Calculated properties

## monoclinic ZrO2 [P21/c], neutral Li interstitial, 24-atom cell
PBEsol results
computed widest band gap in the vicinity of the Fermi level: 3.470 eV
computed gap between the highest occupied and lowest unoccupied levels: 0.000 eV
lab value: undoped ZrO2 (monoclinic, P21/c): band gap 5.83 eV (direct)

## moganite (silicon dioxide), O-site N (site 2 of 3), 8.33% N
PBE results
computed widest band gap in the vicinity of the Fermi level: 4.039 eV
computed gap between the highest occupied and lowest unoccupied levels: 0.788 eV
lab value: undoped SiO2 (phase not stated): band gap 9.0 eV (indirect)

## Ga2PAs [P3m1], In substituting for Ga (site 1 of 6), 1 in 18
PBE+D3 results
computed widest band gap in the vicinity of the Fermi level: 0.673 eV
computed gap between the highest occupied and lowest unoccupied levels: 0.673 eV
lab value: undoped Ga2PAs (alloy, F-43m): band gap 2.0 eV (300 K)

## Al2S3 (aluminium sulphide) [R-3c]
PBEsol results
computed widest band gap in the vicinity of the Fermi level: 2.379 eV
computed gap between the highest occupied and lowest unoccupied levels: 2.379 eV
lab value: Al2S3 (α, P61): band gap 4.1 eV (300 K)

## SnGe2O6 [C2]
PBE+D3 results
computed widest band gap in the vicinity of the Fermi level: 2.781 eV
computed gap between the highest occupied and lowest unoccupied levels: 2.781 eV

## ordered AlAs0.75Sb0.25 [R3m], As-site Te (site 2 of 3), 1 in 12
PBE results
computed widest band gap in the vicinity of the Fermi level: 0.577 eV
computed gap between the highest occupied and lowest unoccupied levels: 0.000 eV

## WSSe, neutral Se-on-S antisite in a sheet, under -1% of biaxial strain in its plane, 36-atom cell
HSE06@PBE results
computed widest band gap in the vicinity of the Fermi level: 2.265 eV
computed gap between the highest occupied and lowest unoccupied levels: 2.265 eV

## Al5InN6 [P3m1]
PBE0 results
computed widest band gap in the vicinity of the Fermi level: 3.472 eV
computed gap between the highest occupied and lowest unoccupied levels: 3.472 eV

## ZrHfN2F2 [P-4m2], neutral Zr interstitial, 24-atom cell
PBEsol results
computed widest band gap in the vicinity of the Fermi level: 1.717 eV
computed gap between the highest occupied and lowest unoccupied levels: 1.277 eV

## pyrite-type platinum diarsenide
LDA results
computed widest band gap in the vicinity of the Fermi level: 0.212 eV
computed gap between the highest occupied and lowest unoccupied levels: 0.212 eV
lab value: band gap 0.5 eV (ceramic, thermal gap, approximate, resistivity vs temperature)

## ordered Ga0.5Al0.5N [P3m1], neutral Ga vacancy (site 2 of 2), 32-atom cell
PBE results
remark: doubtful: the moment doesn't fit the electron count, so bands are partly filled on this k-mesh
computed widest band gap in the vicinity of the Fermi level: 1.565 eV
computed gap between the highest occupied and lowest unoccupied levels: 0.000 eV

## AlGaO3 [R-3]
LDA results
computed widest band gap in the vicinity of the Fermi level: 3.692 eV
computed gap between the highest occupied and lowest unoccupied levels: 3.692 eV
lab value: AlGaO3 (alloy, R-3c): band gap 6.45 eV (film, XPS energy-loss onset)

## ordered Ge0.1875Si0.8125 [Pm]
r2SCAN results
computed widest band gap in the vicinity of the Fermi level: 0.773 eV
computed gap between the highest occupied and lowest unoccupied levels: 0.773 eV

## Sb2Se2Te [R3m], under +2% of biaxial strain in the (0001) plane
LDA results
computed widest band gap in the vicinity of the Fermi level: 0.238 eV
computed gap between the highest occupied and lowest unoccupied levels: 0.238 eV

## Pd3P2S8 (palladium thiophosphate) [P-3m1], P-site Sb, 1 in 4
PBE0 results
computed widest band gap in the vicinity of the Fermi level: 2.715 eV
computed gap between the highest occupied and lowest unoccupied levels: 2.715 eV
lab value: Pd3P2S8 (P-3m1): optical gap 2.0 eV (roughly, at 300 K, from a Tauc plot of transmittance, on an exfoliated single crystal)

## ordered Mg0.5Cd0.5Te [R3m], neutral antisite Te on the Mg sublattice, 28-atom cell
HSE06@PBE results
computed widest band gap in the vicinity of the Fermi level: 1.595 eV
computed gap between the highest occupied and lowest unoccupied levels: 1.595 eV